Simulation summary

α-quartz silicon dioxide in P3221, +2% uniaxial deformation along [11-20] by mBJ => calculated lowest direct band-gap energy E_dir 8.597 eV [measured: unstrained SiO2 (P42/mnm): optical gap = 8.75 eV (single crystal, 290 K, optical absorption threshold)]
SnSiO4 in Cmmm, +4.5% shear strain between [010] and [100] by DFT (PBE) => calculated lowest direct band-gap energy E_dir 2.208 eV
rhombohedral ordered Ga0.5Al0.5N in R3m by DFT (LDA) => calculated lowest direct band-gap energy E_dir 0.771 eV
rutile germanium oxide in P42/mnm, +1.5% uniaxial deformation along [001] by DFT (PBE) => calculated lowest direct band-gap energy E_dir 1.469 eV [measured: unstrained GeO2 (rutile, P42/mnm): band gap = 4.6 eV (single crystal, spectroscopic ellipsometry)]
GeSi2N4 in P21/m, +2% biaxial strain in the (001) plane, other dimensions held by HSE06@PBE => calculated lowest direct band-gap energy E_dir 4.740 eV
ZrSnSi2O8 in Immm, -1.5% biaxial strain in the (001) plane by HSE06@PBE => calculated lowest direct band-gap energy E_dir 4.694 eV
trigonal Ga2CS in P3m1 by HSE06@PBE => calculated lowest direct band-gap energy E_dir 2.084 eV
trigonal PbZnSe2 in P3m1 by GLLB-SC => calculated lowest direct band-gap energy E_dir 1.555 eV
trigonal Mo2SSe2Te in P3m1, sheared by +2.25% between the [11-20] and [0001] axes by GW (G0W0 from PBE) (remark: doubtful) => calculated lowest direct band-gap energy E_dir 1.266 eV
orthorhombic Hf2SnGeO8 in Immm, uniaxially strained by +2.4% along [100], zero transverse strain by DFT (PBEsol) => calculated lowest direct band-gap energy E_dir 1.751 eV
cubic Na3ScI6 in Fm-3m, under 4.5 GPa pressure by DFT (PBE) => calculated lowest direct band-gap energy E_dir 2.071 eV
cubic perovskite KMgF3 in Pm-3m, +1% biaxial strain in the (110) plane, other dimensions held by HSE06@PBE => calculated lowest direct band-gap energy E_dir 9.308 eV
orthorhombic zinc silicon nitride, +1% (001) biaxial strain, out-of-plane dimension fixed by DFT (PBEsol) => calculated lowest direct band-gap energy E_dir 3.487 eV
cubic perovskite barium titanium oxide, under 6 GPa pressure by hybrid DFT (HSE06) => calculated lowest direct band-gap energy E_dir 3.321 eV [measured: BaTiO3 (Pm-3m) at ambient pressure: band gap = 3.41 eV (thermal gap from high-temperature equilibrium conductivity (above 600 C), conductivity minimum vs PO2)]
Li2TiMoO6 in R3, on the lattice of Li2SnMoO6 by DFT (PBEsol) => calculated lowest direct band-gap energy E_dir 2.556 eV
monoclinic Be5ZnO6 in Cm, -1% (001) biaxial strain by RPBE => calculated lowest direct band-gap energy E_dir 4.239 eV
monoclinic K2TaNbO6 in Pm by DFT (PBEsol) => calculated lowest direct band-gap energy E_dir 2.139 eV
matlockite-type BaFCl in P4/nmm by GW (G0W0 from PBEsol) => calculated lowest direct band-gap energy E_dir 7.917 eV
β-silicon nitride, starting from the P63 structure by HSE06@PBE => calculated lowest direct band-gap energy E_dir 5.961 eV [measured: Si3N4 (cubic spinel, Fd-3m): band gap = 4.8 eV (powder, soft X-ray absorption and emission spectroscopy)]
tetragonal Hf2GeSiO8 in I-4m2, sheared by +3% between the [110] and [001] axes by DFT (PBEsol) => calculated lowest direct band-gap energy E_dir 4.771 eV
orthorhombic Pb2HfTiO6 in Pmm2, -1.6% (001) biaxial strain by DFT (PBE) => calculated lowest direct band-gap energy E_dir 2.404 eV
tetragonal HfZrSiGeO8 in I-4m2, +1.2% (001) biaxial strain by HSE06@PBE => calculated lowest direct band-gap energy E_dir 6.528 eV
hexagonal In2GaAlO6 in P-6m2 by GW (G0W0 from PBE) => calculated lowest direct band-gap energy E_dir 3.386 eV
monoclinic Bi5Sb3Se12 in Pm by DFT (PBEsol) => calculated lowest direct band-gap energy E_dir 0.886 eV